Computed values

monoclinic Sc2InGa2N5 (space group C2/m, No. 12) by r²SCAN -> ρ_calc 6.318 g/cm3, avg. NN distance rNN 2.155 Å, a 10.29 Å, lattice constant b 3.151 Å, cell parameter along the c axis 7.690 Å, β (conventional cell) 119.2 °
monoclinic CsC2O2 (space group C2/m, No. 12), -1.2% [010] uniaxial strain by MACE-MPA-0 (machine-learned potential) (remark: doubtful: it relaxed to a cell whose proportions differ from the given one's by over 8%) -> average volume per atom 20.1 Å³/atom
Pt2SSe (space group P-4m2), -1% uniaxial strain along [110] by r2SCANh -> computed band gap 1.22 eV
tetragonal Cl (space group I4/m, No. 87) by r2SCAN+D3(BJ) -> average volume per atom 30.4 Å³/atom; vs experiment: Cl (Cmce): volume 29.12 Å³/atom (160 K, diffraction)
AgMg3Zn2 (space group Amm2) by PET-OMat-S (machine-learned potential) -> E_form -0.10 eV per atom
hexagonal SrAuAs (space group P-6m2, No. 187) by GGA-PBEsol -> near-Fermi-level density of states (DOS, window half-width ≈ 0.2 eV) 0.167 states/eV per atom
cubic Hf2MoAg (space group Fm-3m, No. 225) by PET-OMAD-S (machine-learned potential) -> GH 48.04 GPa, E_VRH 130.2 GPa, C11 196.0 GPa, C12 126.3 GPa, C44 59.60 GPa, Hill-averaged Poisson ratio 0.355
L12 FePd3 by HSE12 -> magnetization M 1.15 μB per atom; vs experiment: saturation moment per atom 1.1 μB (Cu3Au type, polycrystal, atomically ordered, extrapolated to 0 K, magnetisation)